DFT results

## ZnSnSb2 (P-4m2)
PET-OMat-S (machine-learned potential) results
mean lattice thermal conductivity at 300 K: 10.45 W/(m K)
lattice thermal conductivity across the c axis at 300 K: 11.11 W/(m K)
lattice thermal conductivity along the c axis at 300 K: 9.133 W/(m K)
mean lattice thermal conductivity at 300 K with a single isotope of each element: 10.69 W/(m K)
measured: ZnSnSb2 (I-42d): thermal conductivity 4.1 W/(m K) (polycrystal, 85% dense, 295 K, less the electrons' part, laser flash)

## SnSiO4 (Cmmm), +2% uniaxial strain along [001]
r2SCAN meta-GGA results
remark: doubtful: two programs disagree under PBEsol
mean lattice thermal conductivity at 300 K: 18.43 W/(m K)

## CCuNTe (P6<sub>3</sub>mc)
r2SCAN meta-GGA results
mean lattice thermal conductivity at 300 K: 3.936 W/(m K)
lattice thermal conductivity across the c axis at 300 K: 3.083 W/(m K)
lattice thermal conductivity along the c axis at 300 K: 5.641 W/(m K)
mean lattice thermal conductivity at 300 K with a single isotope of each element: 3.962 W/(m K)

## CdMg<sub>2</sub>O<sub>5</sub>Zn<sub>2</sub> (R-3m), -0.75% strain applied along the [1-100] axis
GGA-PBEsol results
remark: doubtful: the result may have an error that comes from the set-up or the analysis
mean lattice thermal conductivity at 300 K: 6.038 W/(m K)
lattice thermal conductivity across the c axis at 300 K: 6.830 W/(m K)
lattice thermal conductivity along the c axis at 300 K: 4.453 W/(m K)
mean lattice thermal conductivity at 300 K with a single isotope of each element: 6.134 W/(m K)

## Al<sub>4</sub>As<sub>2</sub>PSb (R3m), +3% strain applied along the [0001] axis
PET-MAD-S 1.6 (machine-learned potential) results
mean lattice thermal conductivity at 300 K: 30.58 W/(m K)
lattice thermal conductivity across the c axis at 300 K: 37.63 W/(m K)
mean lattice thermal conductivity at 300 K with a single isotope of each element: 30.86 W/(m K)

## AlGa<sub>3</sub>Sb<sub>4</sub> (Pmm2)
PET-MAD-S 1.6 (machine-learned potential) results
mean lattice thermal conductivity at 300 K: 38.52 W/(m K)
mean lattice thermal conductivity at 300 K with a single isotope of each element: 39.22 W/(m K)

## silicon (Si) (P2<sub>1</sub>/m)
GGA-PBEsol results
remark: doubtful: two programs disagree under PBEsol
mean lattice thermal conductivity at 300 K: 43.25 W/(m K)
mean lattice thermal conductivity at 300 K with a single isotope of each element: 44.46 W/(m K)
measured: Si (diamond, Fd-3m): thermal conductivity 1.5 W/(cm K)

## zinc blende cadmium sulphide
PET-OMAD-S (machine-learned potential) results
mean lattice thermal conductivity at 300 K: 16.77 W/(m K)
mean lattice thermal conductivity at 300 K with a single isotope of each element: 17.68 W/(m K)
measured: CdS (P63mc): thermal conductivity 20 W/(m K) (283 K, handbook value)

## AsIn<sub>5</sub>P<sub>3</sub>Sb (R3m)
r2SCAN meta-GGA results
remark: doubtful
mean lattice thermal conductivity at 300 K: 12.35 W/(m K)
lattice thermal conductivity along the c axis at 300 K: 7.918 W/(m K)
mean lattice thermal conductivity at 300 K with a single isotope of each element: 12.38 W/(m K)

## rhombohedral BTO (R3m), +1% strain applied along the [11-20] axis
GGA-PBEsol results
remark: doubtful: two programs disagree under PBEsol
mean lattice thermal conductivity at 300 K: 5.277 W/(m K)
lattice thermal conductivity along the c axis at 300 K: 5.097 W/(m K)
mean lattice thermal conductivity at 300 K with a single isotope of each element: 5.295 W/(m K)
measured: unstrained BaTiO3 (P4mm): thermal conductivity 6 W/(m K) (300 K), thermal conductivity 2.7 W/(m K) (single crystal, along c, 295 K, scanning thermal microscopy)

## tetragonal silicon disulfide (I-42d)
PET-OMAD-S+D3(BJ) (machine-learned potential) results
mean lattice thermal conductivity at 300 K: 9.195 W/(m K)
lattice thermal conductivity across the c axis at 300 K: 7.969 W/(m K)
lattice thermal conductivity along the c axis at 300 K: 11.65 W/(m K)
mean lattice thermal conductivity at 300 K with a single isotope of each element: 9.343 W/(m K)

## NaGeAs (P63mc)
r2SCAN meta-GGA results
mean lattice thermal conductivity at 300 K: 3.810 W/(m K)
lattice thermal conductivity across the c axis at 300 K: 4.801 W/(m K)
lattice thermal conductivity along the c axis at 300 K: 1.826 W/(m K)
mean lattice thermal conductivity at 300 K with a single isotope of each element: 3.882 W/(m K)

## GeHf<sub>2</sub>O<sub>8</sub>Si (I-4m2)
r2SCAN meta-GGA results
mean lattice thermal conductivity at 300 K: 13.02 W/(m K)
lattice thermal conductivity across the c axis at 300 K: 12.90 W/(m K)
lattice thermal conductivity along the c axis at 300 K: 13.26 W/(m K)
mean lattice thermal conductivity at 300 K with a single isotope of each element: 13.10 W/(m K)

## O<sub>7</sub>Sc<sub>2</sub>Ti<sub>2</sub> (C2/m)
GGA-PBEsol results
remark: doubtful: two programs disagree under PBEsol
mean lattice thermal conductivity at 300 K: 6.527 W/(m K)
mean lattice thermal conductivity at 300 K with a single isotope of each element: 6.536 W/(m K)

## GaIn<sub>3</sub>N<sub>4</sub> (P3m1)
PET-OMat-S (machine-learned potential) results
mean lattice thermal conductivity at 300 K: 48.49 W/(m K)
lattice thermal conductivity across the c axis at 300 K: 52.23 W/(m K)
lattice thermal conductivity along the c axis at 300 K: 41.01 W/(m K)
mean lattice thermal conductivity at 300 K with a single isotope of each element: 49.28 W/(m K)

## Hg<sub>3</sub>Se<sub>2</sub>Te (C2)
GGA-PBEsol results
remark: doubtful
mean lattice thermal conductivity at 300 K: 0.383 W/(m K)
mean lattice thermal conductivity at 300 K with a single isotope of each element: 0.383 W/(m K)

## calcium monophosphide (CaP) (P-62m)
PET-MAD-S 1.6 (machine-learned potential) results
mean lattice thermal conductivity at 300 K: 7.688 W/(m K)
lattice thermal conductivity across the c axis at 300 K: 7.567 W/(m K)
lattice thermal conductivity along the c axis at 300 K: 7.931 W/(m K)
mean lattice thermal conductivity at 300 K with a single isotope of each element: 7.824 W/(m K)

## akimotoite (MgSiO3) (R-3), +3% uniaxial strain along [0001]
PET-OMAD-S (machine-learned potential) results
mean lattice thermal conductivity at 300 K: 17.87 W/(m K)
lattice thermal conductivity across the c axis at 300 K: 20.07 W/(m K)
lattice thermal conductivity along the c axis at 300 K: 13.47 W/(m K)
mean lattice thermal conductivity at 300 K with a single isotope of each element: 18.15 W/(m K)
measured: unstrained MgSiO3 (enstatite, Pbca): thermal conductivity 4.5 W/(m K) (298 K, average of literature measurements, mostly 20-35 C), thermal conductivity 4.34 W/(m K) (293 K)

## MgO<sub>4</sub>Zn<sub>3</sub> (Cmmm), -0.8% strain applied along the [100] axis
PET-MAD-S 1.6 (machine-learned potential) results
mean lattice thermal conductivity at 300 K: 10.16 W/(m K)
mean lattice thermal conductivity at 300 K with a single isotope of each element: 10.31 W/(m K)

## MgZnO2 (Pmc21)
PET-MAD-S 1.6 (machine-learned potential) results
mean lattice thermal conductivity at 300 K: 32.50 W/(m K)
mean lattice thermal conductivity at 300 K with a single isotope of each element: 34.91 W/(m K)

## LiPSr (R-3m)
r2SCAN meta-GGA results
mean lattice thermal conductivity at 300 K: 5.826 W/(m K)
lattice thermal conductivity across the c axis at 300 K: 6.879 W/(m K)
lattice thermal conductivity along the c axis at 300 K: 3.721 W/(m K)
mean lattice thermal conductivity at 300 K with a single isotope of each element: 5.867 W/(m K)

## GaInN<sub>2</sub> (R-3m), at p = 3 GPa
r2SCAN meta-GGA results
mean lattice thermal conductivity at 300 K: 7.961 W/(m K)
lattice thermal conductivity across the c axis at 300 K: 7.378 W/(m K)
lattice thermal conductivity along the c axis at 300 K: 9.129 W/(m K)
mean lattice thermal conductivity at 300 K with a single isotope of each element: 7.982 W/(m K)

## Al<sub>2</sub>GaN<sub>4</sub>Sc (P-42m), (001)-plane biaxial strain: +1%
PET-MAD-S 1.6+D3(BJ) (machine-learned potential) results
mean lattice thermal conductivity at 300 K: 81.25 W/(m K)
lattice thermal conductivity across the c axis at 300 K: 82.19 W/(m K)
lattice thermal conductivity along the c axis at 300 K: 79.36 W/(m K)
mean lattice thermal conductivity at 300 K with a single isotope of each element: 83.48 W/(m K)

## CuPt-ordered AsGa<sub>2</sub>P
PET-OMat-S (machine-learned potential) results
mean lattice thermal conductivity at 300 K: 30.30 W/(m K)
lattice thermal conductivity across the c axis at 300 K: 31.02 W/(m K)
lattice thermal conductivity along the c axis at 300 K: 28.87 W/(m K)
mean lattice thermal conductivity at 300 K with a single isotope of each element: 31.01 W/(m K)
measured: GaP0.5As0.5 (alloy, F-43m): thermal conductivity 0.14 W/(cm K) (polycrystal, 273 K, Te-, Se- or Si-doped, n = 2-4e18 cm-3)